{"formula": "PtTe₂", "sg": "P-3m1", "xc": "rev-vdW-DF2", "mean density of states in a window of roughly ±0.4 eV centred on EF [states/eV per atom]": 0.417, "ω_max(Γ) of the simulation cell [cm^-1]": 166.0}
{"formula": "Sc₃GeC", "sg": "Pm-3m", "xc": "LDA", "mean density of states in a window of roughly ±0.4 eV centred on EF [states/eV per atom]": 0.458}
{"formula": "Al6SbAsTe4", "sg": "C2/m", "xc": "r²SCAN", "mean density of states in a window of roughly ±0.4 eV centred on EF [states/eV per atom]": 0.265, "Hill shear modulus [GPa]": 33.30, "Young's modulus (Voigt–Reuss–Hill average) [GPa]": 84.76, "ω_max(Γ) of the simulation cell [cm^-1]": 293.3, "energy relative to the composition-weighted average of Al₃SbTe₂ and Al₃AsTe₂ in their Immm forms [meV/atom]": 2.478, "VRH Poisson's ratio": 0.273}
{"formula": "FeB-type ZrGe", "xc": "AM05", "mean density of states in a window of roughly ±0.4 eV centred on EF [states/eV per atom]": 0.326}
{"formula": "Cu₃AsS₄", "sg": "P-43m", "xc": "PBEsol", "mean density of states in a window of roughly ±0.4 eV centred on EF [states/eV per atom]": 0.384}
{"formula": "Au2In7Sn", "sg": "P1", "xc": "HISS", "remark": "doubtful", "mean density of states in a window of roughly ±0.4 eV centred on EF [states/eV per atom]": 0.309, "energy relative to the composition-weighted average of AuSn₄ and AuIn₄ in their Ccce forms [meV/atom]": -8.882}
{"formula": "Pt8NiAg", "sg": "P2/m", "xc": "LDA", "mean density of states in a window of roughly ±0.4 eV centred on EF [states/eV per atom]": 1.427, "spin polarization P close to the Fermi level [%]": -7.73, "largest local spin magnetic moment μ_spin [μ_B]": 0.442}
{"formula": "Y₆CoO₁₂", "sg": "R-3", "case": "on the lattice of Sc6CoO12", "xc": "PBEsol", "mean density of states in a window of roughly ±0.4 eV centred on EF [states/eV per atom]": 0.459, "spin polarization P close to the Fermi level [%]": -52.32, "largest local spin magnetic moment μ_spin [μ_B]": 1.371}
{"formula": "Nb₁₀SnPb", "sg": "C2/m", "case": "-2.25% uniaxial strain along [100]", "xc": "BEEF-vdW", "mean density of states in a window of roughly ±0.4 eV centred on EF [states/eV per atom]": 0.877, "strain energy Es [meV/atom]": 4.155, "stress along the uniaxial loading direction (positive for tension) [GPa]": -2.968}
{"formula": "ordered BaRu₂GeAs₀.₅P₀.₅", "sg": "Amm2", "xc": "r²SCAN", "mean density of states in a window of roughly ±0.4 eV centred on EF [states/eV per atom]": 0.468, "ω_max(Γ) of the simulation cell [cm^-1]": 395.0}
{"formula": "Ca₃W₂N₆", "sg": "I4/mmm", "xc": "rev-vdW-DF2", "mean density of states in a window of roughly ±0.4 eV centred on EF [states/eV per atom]": 0.099}
{"formula": "Hf₆Mn₃NiIr₂", "sg": "Immm", "xc": "r2SCAN+rVV10", "mean density of states in a window of roughly ±0.4 eV centred on EF [states/eV per atom]": 0.378, "spin polarization P close to the Fermi level [%]": 17.14, "largest local spin magnetic moment μ_spin [μ_B]": 0.794}
{"formula": "ordered MgMnSi₀.₇₅Ge₀.₂₅", "sg": "I4mm", "case": "+0.5% uniaxial strain along [110]", "xc": "r²SCAN", "remark": "not the ground state; doubtful: the cells may be in different spin or electronic states, so their differences needn't come from the stated change", "mean density of states in a window of roughly ±0.4 eV centred on EF [states/eV per atom]": 0.528, "spin polarization P close to the Fermi level [%]": -1.53, "largest local spin magnetic moment μ_spin [μ_B]": 3.155, "strain energy Es [meV/atom]": -0.447, "stress along the uniaxial loading direction (positive for tension) [GPa]": -1.702}
{"formula": "SrAgIn", "sg": "Imm2", "xc": "PBEsol", "mean density of states in a window of roughly ±0.4 eV centred on EF [states/eV per atom]": 0.553}
{"formula": "La₂PtSi₂Ge", "sg": "Pmm2", "xc": "HSE06", "mean density of states in a window of roughly ±0.4 eV centred on EF [states/eV per atom]": 0.365, "energy relative to the composition-weighted average of La₂PtGe₃ and La₂PtSi₃ in their Pmm2 forms [meV/atom]": -9.972}
{"formula": "AgTlO₂", "sg": "C2/m", "xc": "BLYP", "mean density of states in a window of roughly ±0.4 eV centred on EF [states/eV per atom]": 0.298}
{"formula": "WReTeSe₃", "sg": "Pmn2₁", "xc": "LDA", "mean density of states in a window of roughly ±0.4 eV centred on EF [states/eV per atom]": 0.409}
{"formula": "MnRu₂Sn", "sg": "P4/mmm", "xc": "r²SCAN", "mean density of states in a window of roughly ±0.4 eV centred on EF [states/eV per atom]": 0.524, "spin polarization P close to the Fermi level [%]": 43.17, "ω_max(Γ) of the simulation cell [cm^-1]": 275.3, "largest local spin magnetic moment μ_spin [μ_B]": 3.775, "measured": "MnRu2Sn (Fm-3m): ordered moment = 3.4 μB (for Mn, 15 K, neutron powder diffraction)"}
{"formula": "Sr₄BaZn", "sg": "P4/mmm", "xc": "HSE06", "mean density of states in a window of roughly ±0.4 eV centred on EF [states/eV per atom]": 1.040, "ω_max(Γ) of the simulation cell [cm^-1]": 108.2}
{"formula": "ordered Ta₀.₅Nb₀.₅W₀.₅Mo₀.₅", "sg": "I4/mmm", "xc": "LDA", "mean density of states in a window of roughly ±0.4 eV centred on EF [states/eV per atom]": 0.709}
{"formula": "Ca₂Pt₅AuAl₄", "sg": "Cmmm", "xc": "PBEsol", "remark": "doubtful", "mean density of states in a window of roughly ±0.4 eV centred on EF [states/eV per atom]": 0.306}
{"formula": "Ca₃AlO", "sg": "Pm-3m", "xc": "r²SCAN", "mean density of states in a window of roughly ±0.4 eV centred on EF [states/eV per atom]": 0.520}
{"formula": "NbVRh4Sn2", "sg": "Cmmm", "xc": "PBEsol", "remark": "not the ground state", "mean density of states in a window of roughly ±0.4 eV centred on EF [states/eV per atom]": 0.711, "spin polarization P close to the Fermi level [%]": 35.51, "Hill shear modulus [GPa]": 82.28, "Young's modulus (Voigt–Reuss–Hill average) [GPa]": 218.9, "ω_max(Γ) of the simulation cell [cm^-1]": 256.7, "largest local spin magnetic moment μ_spin [μ_B]": 1.433}
{"formula": "BaMgGa₃", "sg": "F222", "xc": "HSE06", "mean density of states in a window of roughly ±0.4 eV centred on EF [states/eV per atom]": 0.287}